Computed values

Compound  Space group  System  Method  Volume per atom [Å^3/atom]  experiment
B2 NiGa  Pm-3m  -2% biaxial strain in the (110) plane  vdW-DF2  14  unstrained NiGa (Pm-3m): volume 12.09 Å³/atom (diffraction)
Au1 In1 Mg1 Y1  F-43m, No. 216  -  PET-OMat-S (machine-learned potential)  22  -
Mg1 O2 Zn1  Pc, No. 7  -  PET-MAD-S 1.6 (machine-learned potential)  12  -
α-SnO  P4/nmm  -2% biaxial strain in the (001) plane  DFT (LDA)  16  unstrained SnO (P4/nmm): volume 17.48 Å³/atom (diffraction)
C2 Si1 Ti1  R3m, No. 160  -  r2SCAN+D3(BJ)-ATM  12  -
Si5C  I-4m2  -1% uniaxial strain along [001]  PET-MAD-S 1.6 (machine-learned potential)  16  -
Hf1 K1 La1 O6 Ru1  F-43m, No. 216  -  MACE-MPA-0 (machine-learned potential)  13  -
Cd3 Se2 Sn1 Te2  Pmmm, No. 47  -  DFT-PBEsol  26  -
Ti2P4Se  P-6m2  -  PET-MAD-S 1.6 (machine-learned potential)  23  -
Fe1 Mn1 Ni1  Fmm2, No. 42  -  MACE-MPA-0 (machine-learned potential)  11  -
Sc3AlO6  Cm  +0.8% uniaxial strain along [010]  DFT-PBE  12  -
C1 Hf2 N3 Ti2  Cm, No. 8  -0.8% biaxial strain in the (001) plane  PET-MAD-S 1.6 (machine-learned potential)  11  -
Ge2 Hf3  P4/mbm, No. 127  -  DFT-r2SCAN  19  -
cubic lead titanate  -  -  DFT-r2SCAN  12  PbTiO3 (P4mm): volume 12.62 Å³/atom (298 K, diffraction)
Au1 Pd1 Pt1 Sn1  F-43m, No. 216  -  DFT-PBE  17  -
C2 Cu1 Ni7  P4/mmm, No. 123  -  PET-OMat-S (machine-learned potential)  10  -
CaCrO3  Pnma  -  PBE+U  11  -
CuPt-ordered GaAlAs2  -  +3% uniaxial strain along [1-100]  SCAN  23  -
Ag1 In1 O1 S1  R3m, No. 160  -  BLYP  18  -
Al2 B3 Ga1 N6  P3m1, No. 156  at 2 GPa  r2SCAN+rVV10  8  -
As1 Mg1 O6 V1  Cm, No. 8  +0.75% uniaxial strain along [001]  PET-MAD-S 1.6 (machine-learned potential)  12  -
Cu2 P2 Si1  Pmmm, No. 47  at 5 GPa  DFT-r2SCAN  14  -
Co2 Si2 Ta1 Ti1  Pmn2_1, No. 31  +1% uniaxial strain along [001]  DFT-PBEsol  13  -
Ga1 In1 P1 Sb1  Pmm2, No. 25  -  PBEsol+D3(BJ)  26  -